DFT results

At the r2SCAN level, TiTa3N4 (space group P-6m2) (on the lattice of TiMo3N4) shows a bulk resistivity at room temperature of 37 uOhm cm.
At the MGGAC level, ordered K₁.₅Na₀.₅O (space group P-4m2) shows a hole effective mass (harmonic mean over directions) of 4.512 m_e.
At the PBEsol level, Ga1 N1 (space group P4₂/mnm) (remark: without LO-TO splitting) shows a highest optical phonon frequency at Γ of 729 cm-1. In the lab, Ga1 N1 (F-43m) shows a highest zone-centre phonon of 552 cm⁻¹.
According to HSE06+D3, ordered AlSCl₀.₅Br₀.₅ (space group Cm) has a unit-cell parameter a of 14.12 angstrom, a length of lattice vector b of 3.672 angstrom, a lattice parameter c of 6.734 angstrom, a crystallographic density D_x of 2.427 g/cm3, a mean NN distance of 2.206 angstrom and a conventional unit-cell parameter β of 113.8 °.
At the LAK level, Ag1 B2 C1 Ni1 Y1 (space group I-4m2) shows an electronic density of states near the Fermi level (within about 0.2 eV) of 0.445 states/eV per atom.
According to PBEsol, V3Si2 (space group P4/mbm) has an electronic density of states near the Fermi level (within about 0.2 eV) of 0.902 states/eV per atom.
At the HSE12s level, Al1 O2 S1 Ti4 (space group P-6m2) shows a frequency of the lowest Γ-point optical mode (negative values denote imaginary frequencies) of 125.3 cm-1.
At the r2SCAN+rVV10 level, Ni4CdSb (space group C2/m) shows a mean atomic volume of 13 Å3/atom.
According to AM05, C6 Nb1 Ru1 W4 (space group P-6m2) has an electronic density of states near the Fermi level (within about 0.4 eV) of 0.317 states/eV per atom.
At the PET-OMat-S (machine-learned potential) level, As5 Ga5 In1 P1 (space group Pmm2) shows a ΔE_f of -0.3 eV/atom.
According to HSE06, Mo1 O3 (space group Pbcm) has a computed band-gap energy of 2.6 eV. When Mo1 O3 (Pnma) is measured, the band gap is 2.9 eV.
At the PBEsol level, MgCN2 (space group R-3m) (+2% uniaxial strain along [0001]) (remark: without LO-TO splitting) shows a highest optical phonon frequency at Γ of 2127 cm-1.
At the PBEsol level, L12 CrNi₃ (space group Pm-3m) (+1% uniaxial strain along [001]) (remark: without LO-TO splitting) shows a highest optical phonon frequency at Γ of 287 cm-1.
At the SevenNet-0 (machine-learned potential) level, Br1 Cl1 H4 O2 V1 (space group Cm) (remark: not the ground state; doubtful: it relaxed to a cell whose proportions differ from the given one's by over 8%) shows a shear sound speed (polycrystalline) of 1.547 km s⁻¹ and an elastic Debye temperature θ_D of 212.2 K.
At the optB86b-vdW level, Ba1 Cd1 Mg1 Pd1 (space group R3m) shows a computed band-gap energy of 0.0 eV.
According to HSE06, ordered BeGeP₁.₅Sb₀.₅ (space group C2) has a frequency of the lowest Γ-point optical mode (negative values denote imaginary frequencies) of 115.0 cm-1.
According to r2SCAN, As1 Li1 Sn1 (space group P6₃mc) has a mean atomic volume of 23 Å3/atom.
At the PET-OMAD-S (machine-learned potential) level, In2Al3N5 (space group R-3m) shows a κ_l,avg (300 K) of 10.00 W/mK, a lattice thermal conductivity perpendicular to the c axis at room temperature of 11.38 W/mK, a lattice thermal conductivity parallel to c (300 K) of 7.248 W/mK and a directionally averaged lattice thermal conductivity at room temperature without isotope scattering of 10.01 W/mK.
According to r2SCAN, Co5 Nb1 Ti4 (space group P4/mmm) (at 4.5 GPa) has a mean atomic volume of 13 Å3/atom.
At the r2SCAN level, Al1 Cd2 Na1 S1 Se3 (space group Cm) shows a mean Al-site bond distance (CN = 4) of 2.354 angstrom.
At the PET-OMat-S+D3(BJ) (machine-learned potential) level, PbHg5Se2Te4 (space group Cm) (at 2 GPa) shows a mean atomic volume of 33 Å3/atom.
At the TM level, ordered Zr₀.₅Ti₀.₅As (space group P6₃mc) (remark: doubtful: it includes the strain energy of another functional's geometry) shows a ΔE_f of -1.1 eV/atom.
At the r2SCAN level, Ba1 O4 Sn3 (space group P-62c) shows a ΔE_f of -1.9 eV/atom.
According to PBEsol, C4 Ge1 Pb5 (space group I-4m2) (+0.5% biaxial strain in the (001) plane) has a frequency of the lowest Γ-point optical mode (negative values denote imaginary frequencies) of 28.46 cm-1.